platinum ditelluride (PtTe2) (space group No. 205)
functional: DFT (LDA)
cell volume per atom: 24 A^3/atom
experiment: PtTe2 (P-3m1): volume = 24.43 Å³/atom (diffraction)

Mn2Ru2PtNi3 (space group C2/m), on the lattice of Mn2Fe2PtNi3
functional: DFT-HSE06
D(E) averaged from about 0.4 eV below to about 0.4 eV above EF: 0.490 states/eV per atom
maximum spin magnetic moment on a single atom: 4.022 μB

InSbTe3 (space group No. 8)
functional: rev-vdW-DF2
cell volume per atom: 32 A^3/atom

BaSrCo4P8 (space group P4/mmm), +1% biaxial strain in the (001) plane
functional: DFT (LDA)
theoretical band gap: 0.0 eV

ordered Zn0.5Cd0.5S0.5Se0.25Te0.25 (space group No. 42)
functional: DFT-r2SCAN
threshold energy for strong absorption (10 per micrometer): 2.971 eV
R(589 nm): 22.04 %
refractive index at 589 nm: 2.757
optical extinction coefficient at a wavelength of 589 nm: 0.175
refractive index at 193 nm: 1.897
optical extinction coefficient at a wavelength of 193 nm: 1.960

GaNi4Zr2Sb (space group No. 164), uniaxially strained by +1% along [1-100]
functional: DFT-PBEsol
D(E) averaged from about 0.2 eV below to about 0.2 eV above EF: 0.553 states/eV per atom
energy relative to the unstrained structure: 0.897 meV atom⁻¹
uniaxial stress (tension positive): 1.902 GPa

Ni5CuAg2Ru4 (space group No. 8), Cm-ordered, unlike-pair fraction 22%
functional: DFT-HSE06
remark: doubtful: the run may have ended in a false, metastable or unconverged electronic or spin state
D(E) averaged from about 0.4 eV below to about 0.4 eV above EF: 0.373 states/eV per atom
DOS spin polarization near EF: -41.05 %

NbTa2SiC4 (space group No. 156)
functional: PET-OMAD-S (machine-learned potential)
lowest zone-center optical phonon frequency (negative if imaginary): 69.11 1/cm

ordered Cd0.2Hg0.8Te (space group No. 82)
functional: vdW-DF2
theoretical band gap: 0.0 eV
experiment: Cd0.2Hg0.8Te (alloy, F-43m): band gap = 0.15 eV (295 K, standard empirical value)

RhCa8 (space group No. 225)
functional: mBEEF
remark: doubtful
D(E) averaged from about 0.2 eV below to about 0.2 eV above EF: 0.781 states/eV per atom

Ru2CoNiSi4 (space group Cmmm)
functional: SevenNet-0 (machine-learned potential)
lowest zone-center optical phonon frequency (negative if imaginary): -42.66 1/cm

Al4NiPtAgIr (space group No. 47)
functional: vdW-DF-C09
D(E) averaged from about 0.2 eV below to about 0.2 eV above EF: 0.324 states/eV per atom